DFT results

* ordered Sn0.5Si0.5O2 [P2], +2.4% biaxial strain in the (100) plane: rigid-ion Morse (force field) energy relative to the unstrained cell 3.160 meV/atom, mean in-plane stress, positive in tension 1.484 GPa
* B1 KF, -2% uniaxial strain along [001]: r2SCAN+D3(BJ)-ATM energy relative to the unstrained cell 1.988 meV/atom, uniaxial stress, positive in tension -1.786 GPa
* SnSe2 [Ibam], +1% uniaxial strain along [100]: r2SCAN+D3(BJ) calculated smallest direct gap 1.821 eV [expt.: unstrained SnSe2 (CdI2 type, P-3m1): smallest direct gap = 1.62 eV (single crystal, 300 K, forbidden direct transitions, optical absorption edge)]
* BiNbAs2Cl2 [P-6m2]: LAK density of states within about 0.2 eV of the Fermi level 0.513 states/eV per atom
* InSnPBr [R3m]: rVV10 volume 28.0 Å³/atom
* AgInOS [R3m]: PBEsol density 7.010 g/cm³, mean distance to the nearest neighbour 2.416 Å, lattice constant a 3.515 Å, lattice constant c 17.98 Å, mean distance from the In site to its 3 nearest neighbours 2.246 Å
* zinc blende BP [F-43m]: PET-MAD-S 1.6 (machine-learned potential) volume 11.7 Å³/atom [expt.: volume = 11.77 Å³/atom (diffraction)]
* TaNb2C3 [C2/m], C2/m order with 44% unlike pairs: r2SCAN formation energy -0.60 eV/atom
* MgPbO2, 2D sheet, -1.5% biaxial strain in its plane: PBE+D3 (remark: doubtful) ionization potential 3.80 eV
* Ni21Pb2C6 [Fm-3m]: PBE lattice constant a 10.55 Å
* VTaO4 [I-4m2], -2% biaxial strain in the (110) plane: LAK density of states within about 0.2 eV of the Fermi level 0.059 states/eV per atom, spin polarisation near the Fermi level 99.73 %, largest spin moment on one atom 1.876 μB, energy relative to the unstrained cell 8.047 meV/atom, mean in-plane stress, positive in tension -4.989 GPa
* InGaO3 II, +1% biaxial strain in the (0001) plane: PBEsol static dielectric constant 12.9
* β-NaFeO2-type ZnGeN2: PET-OMat-S+D3(BJ) (machine-learned potential) volume 11.5 Å³/atom [expt.: volume = 11.40 Å³/atom (diffraction)]
* TiZr2Al [Fm-3m]: PBE (remark: not the ground state) density of states within about 0.2 eV of the Fermi level 1.156 states/eV per atom, mean Fermi velocity 2.132 10⁵ m/s, spin polarisation near the Fermi level -1.43 %, largest spin moment on one atom 1.161 μB
* ordered InTe0.25Se0.5S0.25 [Fmm2], -1.5% biaxial strain in the (001) plane: PET-OMat-S (machine-learned potential) energy relative to the unstrained cell 2.150 meV/atom, mean in-plane stress, positive in tension -0.787 GPa
* Cd5HgTe6 [P3m1]: PET-OMat-S (machine-learned potential) volume 36.5 Å³/atom